{"compound": "Rb2MgCaF6", "space_group": "Fm-3m", "method": "HSE06@PBE", "computed widest DOS gap near the Fermi level EF [eV]": 8.927, "computed ε(lowest unoccupied) − ε(highest occupied) [eV]": 8.927}
{"compound": "ordered AlAs0.75P0.25", "space_group": "P-43m", "method": "MACE-MPA-0 (machine-learned potential)", "isotropic aggregate VP [km s⁻¹]": 6.472, "aggregate shear-wave velocity VS [km s⁻¹]": 3.390, "Debye temperature derived from elastic moduli [K]": 399.0}
{"compound": "monoclinic dicopper tin trisulfide(010) surface", "system": "11.6 Å film", "method": "PBE", "surface energy σ [J/m2]": 0.39}
{"compound": "SbSeI", "space_group": "Pnma", "method": "PBE+D3", "cell volume per atom [Å3/atom]": 32.6, "experiment": "volume = 31.15 Å³/atom (diffraction)"}
{"compound": "cobalt(111) surface", "space_group": "Fm-3m", "system": "16.2 Å film", "method": "LDA", "magnetic moment [μB per atom]": 1.63}
{"compound": "Ba2PCl", "space_group": "R-3m", "system": "neutral Cl(P), 28-atom cell, from the pure elements", "method": "MS2", "remark": "doubtful: it includes the strain energy of another functional's geometry", "defect formation enthalpy ΔHf [eV]": -1.21}
{"compound": "chalcopyrite CuInSe2", "space_group": "I-42d", "system": "(110) surface, 6.1 Å film", "method": "PBEsol", "mean distance to the closest neighbouring atom [Å]": 2.399, "distance between the top and bottom atomic planes of the slab [Å]": 4.498, "separation of the closest pair of atoms [Å]": 2.321}
{"compound": "Mg3S2Se", "space_group": "P3m1", "system": "P(S) (site 2 of 2), 1 in 8", "method": "PBEsol", "computed widest DOS gap near the Fermi level EF [eV]": 2.189, "computed ε(lowest unoccupied) − ε(highest occupied) [eV]": 0.000}
{"compound": "LaAu", "space_group": "Cmcm", "system": "neutral B interstitial, under -0.5% of biaxial strain in the (001) plane, 24-atom cell, La-rich", "method": "r2SCAN", "defect formation enthalpy ΔHf [eV]": 1.19}
{"compound": "perovskite BaZrS3", "space_group": "Pnma", "system": "(100) surface, 10.6 Å film", "method": "HSE06@PBE", "ionization potential [eV]": 6.35}
{"compound": "Pb2BaAs2O8", "space_group": "P1", "method": "PBE", "remark": "doubtful: it includes the strain energy of another functional's geometry", "mixing enthalpy with respect to C2 Pb3As2O8 and C2 Ba3As2O8 [meV/atom]": 2.21}
{"compound": "ordered PtS0.5Se1.5", "space_group": "P2/m", "system": "two-dimensional (2D) nanosheet, 1 layer", "method": "rev-vdW-DF2", "formation energy from the elements [eV per atom]": -0.30}
{"compound": "La2Be3As2P2", "space_group": "Amm2", "method": "PBE", "N(E) within ~0.4 eV of EF [states/eV per atom]": 0.214}
{"compound": "osmium diselenide", "system": "(001) surface slab, about 9 Å thick, with Te for the outermost Se", "method": "HSE06", "computed bandgap energy [eV]": 0.78}
{"compound": "zinc aluminate spinel", "method": "PBEsol", "formation energy from the elements [eV per atom]": -2.70, "experiment": "formation enthalpy = -2071 kJ/mol, or -3.0668 eV/atom (298 K)"}
{"compound": "lead bromide", "space_group": "Pnma", "system": "two-dimensional (2D) nanosheet, 1 layer", "method": "GLLB-SC", "computed bandgap energy [eV]": 4.99}
{"compound": "Ga3SeS2", "space_group": "C2/m", "method": "PBEsol+D3", "mh* (harmonic average over directions) [mₑ]": 0.307}
{"compound": "BiSbSeTe2", "space_group": "P2_1/m", "system": "two-dimensional (2D) nanosheet, 2 layers", "method": "HSEsol", "ionization potential [eV]": 5.39}
{"compound": "CuS", "space_group": "Cmcm", "system": "(001) surface, 5.3 Å film", "method": "MACE-MPA-0 (machine-learned potential)", "surface energy σ [J/m2]": 0.21}
{"compound": "TiMg2GeO6", "space_group": "R3", "system": "Bi(Ti), 1 in 4", "method": "LDA", "remark": "doubtful", "ΔE_sub [eV]": 7.66}
{"compound": "PtSnS4", "space_group": "P2/m", "system": "two-dimensional (2D) nanosheet, 1 layer", "method": "rev-vdW-DF2", "electron affinity [eV]": 5.08}
{"compound": "PdPtGeSi", "space_group": "Pmn2_1", "method": "PET-MAD-S 1.6 (machine-learned potential)", "remark": "without LO-TO splitting", "highest optical phonon frequency at Γ [cm-1]": 352}
{"compound": "PtTaAs2Br2", "space_group": "Pm", "system": "two-dimensional (2D) nanosheet, 2 layers", "method": "PBE+D3(BJ)", "cleaving energy [J/m2]": 0.49}
{"compound": "ordered Sn0.75Si0.25", "space_group": "Fmm2", "method": "GFN1-xTB (tight binding)", "GH [GPa]": 15.32, "E_VRH [GPa]": 42.19, "enthalpy of mixing ΔH_mix with respect to pure I4/mmm silicon and I4/mmm tin [meV/atom]": 49.25}
{"compound": "WNbCSi", "space_group": "Pmm2", "method": "PBEsol", "unit-cell parameter a [Å]": 2.843, "b-axis length [Å]": 2.863, "cell length c [Å]": 6.571}
{"compound": "I-Cu2WS4", "space_group": "I-42m", "system": "sheet, 4 layers", "method": "HSE03", "computed bandgap energy [eV]": 2.22, "experiment": "Cu2WS4 (I-42m): optical gap = 2.1 eV (roughly, at an unstated temperature, by diffuse reflectance, on a powder)"}
{"compound": "Cr2TiSi6(001) surface", "space_group": "C222", "system": "6.3 Å film", "method": "PBE", "remark": "doubtful", "mean distance to the closest neighbouring atom [Å]": 2.475, "distance between the top and bottom atomic planes of the slab [Å]": 4.440, "separation of the closest pair of atoms [Å]": 2.369}
{"compound": "ordered W0.5Mo0.5", "space_group": "C2/m", "method": "r2SCAN", "unit-cell parameter a [Å]": 9.992, "b-axis length [Å]": 3.157, "cell length c [Å]": 8.948}
{"compound": "ordered PbS0.5Se0.5(100) surface", "space_group": "P4/nmm", "system": "8.6 Å film", "method": "HSE06", "computed lowest direct bandgap [eV]": 1.679, "experiment": "bulk PbS0.5Se0.5 (alloy, Fm-3m): band gap = 0.33 eV (300 K)"}
{"compound": "Al2PtRu", "space_group": "Fm-3m", "system": "Cu(Pt), 1 in 8", "method": "r2SCAN", "N(E) within ~0.4 eV of EF [states/eV per atom]": 0.293}
{"compound": "L12 Fe3Ge(111) surface", "system": "4.2 Å film", "method": "PBEsol", "electron work function [eV]": 4.82}
{"compound": "monoclinic LaTaO4", "space_group": "P21/c", "system": "neutral Ta vacancy, 24-atom cell", "method": "HSE03", "computed widest DOS gap near the Fermi level EF [eV]": 2.468, "computed ε(lowest unoccupied) − ε(highest occupied) [eV]": 2.015, "net spin magnetisation per cell [μ_B]": 1, "maximum local spin moment [μ_B]": 0.381}